DFT results

* ZrSnCl8 [P2, #3]: PBE0 theoretical band gap 4.4 eV
* PtGe [R-3m, #166]: r²SCAN+rVV10 density of states within about 0.2 eV of the Fermi level 0.413 states/eV per atom, mean Fermi velocity 3.122 10⁵ m/s
* Co3S4 [Fd-3m, #227], -1.5% uniaxial deformation along [001]: MACE-MPA-0 (machine-learned potential) volume 14 Å³ per atom [lab value: unstrained Co3S4 (Fd-3m): volume 14.91 Å³/atom (diffraction)]
* InVCSn [P3m1], at 2 GPa: PBEsol density of states within about 0.2 eV of the Fermi level 0.602 states/eV per atom, spin polarisation near the Fermi level 14.54 %, largest spin moment on one atom 0.228 μB
* GeO, two-dimensional crystal: r2SCAN electron affinity 2.9 eV
* rocksalt LaTe [Fm-3m, #225], biaxial ε_∥ = +0.75%, (110) plane: PBE theoretical band gap 0.0 eV [lab value: unstrained LaTe (NaCl type, Fm-3m): band gap 0 eV (a metal, no gap)]
* FeAsI [Pmn21, #31]: SevenNet-0 (machine-learned potential) (remark: without LO-TO splitting) highest zone-center phonon frequency 277 cm⁻¹
* LiGeNO [Pca21, #29]: MACE-MPA-0 (machine-learned potential) shear modulus (Hill average) 58.23 GPa, Young's modulus (Hill average) 141.4 GPa, Poisson's ratio (Hill average) 0.214, longitudinal speed of sound in a polycrystal 6.325 km/s, transverse speed of sound in a polycrystal 3.813 km/s, elastic Debye temperature 558.4 K
* HfSnS4 [P-3m1, #164], at p = 0.5 GPa: LDA theoretical band gap 0.6 eV
* Gd3AlB [Pm-3m]: PBE theoretical band gap 0.0 eV
* ordered W0.75Mo0.25O3 [P4/mmm, #123], shear strain of +3.38% between the [100] and [001] directions: PET-MAD-S 1.6 (machine-learned potential) energy relative to the unstrained cell 3.101 meV/atom, shear stress 2.173 GPa
* Ga2BAsSb2 [P3m1]: PET-MAD-S 1.6 (machine-learned potential) volume 23 Å³ per atom